When Ga1 Ge1 Ni1 (F-43m) is calculated with r²SCAN, the average volume per atom is 14.8 A^3/atom.

When ScMgIn4 (P4/mmm) is calculated with PBE, the average volume per atom is 23.4 A^3/atom.

When KAlH4 (I41/a) is measured, the volume is 15.62 Å³/atom (diffraction). When KAlH4 (potassium aluminium hydride) (Cmcm) is calculated with r²SCAN, the average volume per atom is 13.8 A^3/atom.

When Au1 Li7 N2 (Cmmm) is calculated with r²SCAN+rVV10, the average volume per atom is 12.6 A^3/atom.

When C1 Ti6 V1 (R3m) is calculated with r²SCAN, the average volume per atom is 15.3 A^3/atom.

When Bi1 Br2 Ca1 (R-3m) is calculated with rev-vdW-DF2, the average volume per atom is 34.7 A^3/atom.

When CaSnSiS4 (Pnma) is calculated with r²SCAN, the average volume per atom is 25.6 A^3/atom.

We ran r²SCAN+rVV10 on Hg1 In2 Se2 (P63/mmc) and found that its average volume per atom is 30.6 A^3/atom.

When As5 Cd6 Ra2 (R-3m) is calculated with r²SCAN+rVV10, the average volume per atom is 27.5 A^3/atom.

When Co1 Li1 Se4 Ta1 (R3m) is calculated with PBEsol, the average volume per atom is 18.0 A^3/atom.

When Pd1 Se6 Ta2 (C2/m) is calculated with r²SCAN+rVV10, the average volume per atom is 22.3 A^3/atom.

When Cr1 Ir1 (P4/mmm) is calculated with r²SCAN, the average volume per atom is 13.6 A^3/atom.

When Cu1 Sb1 Te1 (Cmcm) is calculated with rev-vdW-DF2, the average volume per atom is 25.9 A^3/atom.

We ran r²SCAN+D4 on Ge5 H2 I2 (P-3m1) and found that its average volume per atom is 24.4 A^3/atom.

When FeGeO3 (C2/c) is measured, the volume is 11.36 Å³/atom (diffraction). We ran r²SCAN on FeGeO3 (P-1) and found that its average volume per atom is 10.1 A^3/atom.

We ran vdW-DF-cx on Pb2TaS2 (R-3m) and found that its average volume per atom is 23.0 A^3/atom.

We ran r²SCAN on F2 Mg1 O2 Sr2 (I4/mmm) and found that its average volume per atom is 14.3 A^3/atom.

As measured, NbOCl3 (P-421m) has a volume of 23.43 Å³/atom (diffraction). When NbOCl3 (P-421m) is calculated with r²SCAN+D4, the average volume per atom is 23.5 A^3/atom.

In the lab, AlN (P63mc) shows a volume of 10.43 Å³/atom (diffraction). We ran HSE06 on AlN (aluminium nitride) (P63/mmc) and found that its average volume per atom is 8.4 A^3/atom.

We ran PBE on ZrAl2 (Fd-3m) and found that its average volume per atom is 17.7 A^3/atom.

When La3CuGeO7 (P63) is calculated with r²SCAN, the average volume per atom is 14.1 A^3/atom.

When Cl1 H1 Lu1 (P4/nmm) is calculated with r²SCAN+rVV10, the average volume per atom is 15.7 A^3/atom.

We ran r²SCAN on La1 O6 Si1 Ta1 (P312) and found that its average volume per atom is 12.6 A^3/atom.

We ran r²SCAN on AlB2-type niobium diboride (P6/mmm) and found that its average volume per atom is 9.2 A^3/atom.